## Li3Ge (Fm-3m)
MACE-MPA-0 (machine-learned potential) results
volume: 15.1 Å3/atom

## zinc-blende tungsten mononitride
PET-OMAD-S (machine-learned potential) results
volume: 12.4 Å3/atom
measured: WN (P-6m2): volume = 10.23 Å³/atom (diffraction)

## ordered TiSi0.75Ge0.25 (P2/m), at 15 GPa
MACE-MPA-0 (machine-learned potential) results
volume: 13.4 Å3/atom

## Sc2O3 (scandium oxide) (R-3c), at 2 GPa
SevenNet-l3i5 (machine-learned potential) results
volume: 11.8 Å3/atom
measured: Sc2O3 (Ia-3) at ambient pressure: volume = 11.80 Å³/atom (diffraction)

## Ba2CaReS6 (I4/m), uniaxially strained by -1% along [001]
PET-OMAD-S (machine-learned potential) results
volume: 23.8 Å3/atom

## Bi2NbTe3 (P-3m1)
PBEsol results
volume: 28.2 Å3/atom

## BiIn3PAs3 (Amm2)
PET-MAD-S 1.6 (machine-learned potential) results
volume: 29.8 Å3/atom

## Cu2NiSn (Cmcm), -1% (001) biaxial strain
PBE results
volume: 13.8 Å3/atom
measured: unstrained Cu2NiSn (Fm-3m): volume = 13.26 Å³/atom (diffraction)

## Ti3NiSi4 (Pm)
MACE-MPA-0 (machine-learned potential) results
volume: 14.0 Å3/atom

## WMoO6 (Cmcm), Cmcm order with 100% unlike pairs
PET-OMAD-S (machine-learned potential) results
volume: 14.0 Å3/atom

## LuFeBC (P4mm)
MACE-MPA-0 (machine-learned potential) results
volume: 11.7 Å3/atom

## WSi (Cmmm)
PBEsol results
volume: 14.2 Å3/atom

## GaAlNP (P3m1)
LDA results
volume: 15.1 Å3/atom

## W2MoReS8 (Pmm2), +0.75% uniaxial strain along [100]
PBE+D3(BJ) results
volume: 17.4 Å3/atom

## YInV2O8 (I-4)
PBE results
volume: 11.8 Å3/atom

## ScAl4GaN6 (P3m1)
PET-OMAD-S (machine-learned potential) results
volume: 11.2 Å3/atom

## In3GaSe3S (P3m1)
PBE+D3(BJ) results
volume: 27.4 Å3/atom

## β-H2CdO2, -0.8% (0001) biaxial strain
LDA results
volume: 8.8 Å3/atom
measured: unstrained H2CdO2 (Cm): volume = 9.85 Å³/atom (diffraction)

## Ca3AsSb (Pmm2)
LAK results
volume: 37.1 Å3/atom

## ordered In0.5Al0.5P (P-4m2), -1% (001) biaxial strain
PW91 results
volume: 23.1 Å3/atom

## AlB5N5P (P3m1)
LDA results
volume: 9.7 Å3/atom

## PbRuSe4 (Cmmm)
MACE-MPA-0 (machine-learned potential) results
volume: 27.4 Å3/atom

## cubic potassium cadmium fluoride, at 3 GPa
SevenNet-l3i5+D3(BJ) (machine-learned potential) results
volume: 16.7 Å3/atom
measured: KCdF3 (Pnma) at ambient pressure: volume = 16.13 Å³/atom (diffraction)

## AlAgCu2 (P2/m)
PBE results
volume: 14.3 Å3/atom

## PtNiGeSi (Pm), -0.5% (010) biaxial strain
MACE-MPA-0 (machine-learned potential) results
volume: 14.4 Å3/atom

## Ba3Sn2 (P43212), uniaxially strained by -0.5% along [001]
r2SCAN results
volume: 40.0 Å3/atom

## HfO2 (hafnium oxide) (P6222)
SevenNet-l3i5+D3(BJ) (machine-learned potential) results
volume: 24.8 Å3/atom
measured: HfO2 (P21/c): volume = 11.53 Å³/atom (diffraction)

## TaVSiGe (Pmm2)
PBEsol results
volume: 14.9 Å3/atom

## Sc3HfIr8 (R3m)
PET-OMat-S (machine-learned potential) results
volume: 16.9 Å3/atom

## ordered In0.5Ga0.5S (P-6m2)
PBE+D3(BJ) results
volume: 23.7 Å3/atom

## MgZn6O7 (R3m)
PBEsol results
volume: 11.8 Å3/atom

## γ-HFeO2 (Cmcm), at 10 GPa
PET-OMat-S (machine-learned potential) results
remark: not the ground state; doubtful: the cell's symmetry or starting geometry may have kept it from a lower structure
volume: 8.5 Å3/atom
measured: HFeO2 (Cmcm) at ambient pressure: volume = 9.26 Å³/atom (diffraction)